Computed values

- K2Mn(SO4)2·2H2O [P-1]: HSE06+D3 (remark: D3 may have made this false; in its own antiferromagnetic order) net spin moment 0.00 μB per atom
- KBO2 [R-3c]: optB88-vdW lattice parameter a 12.793 Å, cell parameter along the c axis 7.124 Å [expt.: a = 12.79, c = 7.33 Å]
- pyrochlore-type La2Zr2O7: HSE06+D3 shear modulus of a randomly oriented polycrystal 95.2 GPa, polycrystalline Young's modulus E 243 GPa, orientation-averaged Poisson's ratio 0.275, single-crystal elastic constant C11 298 GPa, single-crystal elastic constant C12 121 GPa, single-crystal elastic constant C13 121 GPa [expt.: shear modulus = 94.2 GPa (pyrochlore, ceramic, 298 K, fully dense value, ultrasonic pulse-echo), Young's modulus = 236.2 GPa (polycrystal, 95.5% dense, pulse-echo), Poisson's ratio = 0.28]
- LiSrAlF6 (LiSAF): r2SCAN0 K0 68 GPa
- full-Heusler Ru2VGe: revPBE average volume per atom 13.8 Å³ per atom
- delafossite CuInO2 [R-3m]: DFT (PBE) (remark: without LO-TO splitting) maximum zone-center phonon frequency (no LO-TO splitting) 626 cm^-1 [expt.: highest zone-centre phonon = 678 cm⁻¹ (3-layer polytype, powder, Raman)]
- CaB6 [Pm-3m]: DFT (PBE) single-crystal elastic constant C33 433 GPa, single-crystal elastic constant C44 40.8 GPa, single-crystal elastic constant C66 40.8 GPa
- Cs2AgBiCl6 double perovskite [Fm-3m]: HSE06+D3 average volume per atom 30.7 Å³ per atom [expt.: volume = 31.43 Å³/atom (293 K, diffraction)]
- alpha-Ti [P6_3/mmc]: revPBE+D3 longitudinal sound speed cl 6.26 km/s, S-wave velocity VS 3.24 km/s, θD 428 K [expt.: longitudinal speed of sound = 6100 m/s (typical value), transverse speed of sound = 3092 m/s, or 3.092 km/s (hcp, polycrystal), Debye temperature = 425 K (hcp, calorimetric, low-temperature limit, critically evaluated)]
- La3Ni [Pnma]: B3LYP heat of formation -0.27 eV/atom [expt.: formation enthalpy = -52.1 kJ/mol]
- NaVSi2O6 [C2/c]: DFT (PBE) local spin moment on V 1.46 Bohr magnetons
- weissbergite (TlSbS2) [P-1]: DFT (PBE) lattice parameter a 6.339 Å, length of lattice vector b 6.974 Å, cell parameter along the c axis 11.953 Å, unit-cell parameter α 104.71 °, lattice angle β 96.53 °, unit cell angle ∠(a, b) 109.10 ° [expt.: a = 6.123, b = 6.293, c = 11.838 Å (on the paper's own axes)]
- Li2SiO3 [Cmc2_1]: r2SCAN meta-GGA lattice parameter a 9.354 Å, length of lattice vector b 5.364 Å, cell parameter along the c axis 4.665 Å [expt.: a = 9.36, b = 5.395, c = 4.675 Å (diffraction, on the paper's own axes)]
- C15 ErPt2: r2SCAN meta-GGA lattice parameter a 7.600 Å [expt.: a = 7.575 Å (diffraction)]
- Ba6BiB3S12 [P2_1/c]: MS2 lattice parameter a 12.975 Å, length of lattice vector b 21.187 Å, cell parameter along the c axis 8.428 Å, lattice angle β 101.79 °
- Bi2MnTe4 [R-3m]: B3LYP (remark: it relaxed far from the starting structure) local spin moment on Mn 4.57 Bohr magnetons [expt.: ordered moment = 4.04 μB (for Mn, 10 K, neutron powder diffraction)]
- chalcopyrite CuAlSe2: optB86b-vdW average volume per atom 21.9 Å³ per atom [expt.: volume = 21.54 Å³/atom (diffraction)]
- GaCl3 [C2/m]: r2SCAN meta-GGA average volume per atom 31.1 Å³ per atom [expt.: volume = 29.31 Å³/atom (diffraction)]
- Eu3In2P4 [Pnnm]: rev-vdW-DF2 net spin moment 2.32 μB per atom
- δ-AlO(OH) [Pmn2_1]: optB86b-vdW K0 168 GPa [expt.: bulk modulus = 162.9 GPa (single crystal, Brillouin scattering)]
- Bi3(TeO6)(BO3) [P6_3]: vdW-DF-cx heat of formation -1.52 eV/atom
- Cs3Bi2Br9 [P-3m1]: HSE06+D3 lattice parameter a 7.865 Å, cell parameter along the c axis 9.756 Å [expt.: a = 7.969, c = 9.858 Å (trigonal (I), 300 K, powder XRD)]
- alpha-B6O: rVV10 lattice parameter a 5.399 Å, cell parameter along the c axis 12.293 Å [expt.: a = 5.374, c = 12.331 Å (diffraction)]
- alpha-GeSe: OFR2 lattice parameter a 10.833 Å, length of lattice vector b 3.788 Å, cell parameter along the c axis 4.501 Å [expt.: a = 10.833, b = 3.836, c = 4.395 Å (orthorhombic alpha-GeSe, single crystal, 250.7 K, Pnma setting, single-crystal XRD, on the paper's own axes)]
- Mn3Ta2O8 [I4_1/a], geometry optimized at the r²SCAN+U level: GLLB-SC calculated VBM–CBM gap 4.92 eV
- alamosite (PbSiO3): SCAN calculated minimum direct band gap 3.37 eV
- K3SbS4 [Cmc2_1]: HSEsol (remark: the highest polar mode's) TO phonon wavenumber at the Brillouin zone centre 390 cm^-1
- CoGa3 [P42/mnm]: RPBE net spin moment 0.00 μB per atom
- PtSe2 [P-3m1]: HSE06 hybrid DFT (remark: it relaxed far from the starting structure) average volume per atom 25.4 Å³ per atom [expt.: volume = 20.18 Å³/atom (diffraction)]
- TlCl [Pm-3m]: B3LYP (remark: of the electrons alone, at long wavelengths) index of refraction 2.05, double refraction 0.000 [expt.: refractive index = 2.25 (at 600 nm)]
- CaB4O7 [P21/c]: r2SCAN+rVV10 cohesive energy 6.79 eV/atom
- hcp Zn: revTPSS lattice parameter a 2.638 Å, cell parameter along the c axis 4.584 Å [expt.: a = 2.7 Å (hcp, 298 K)]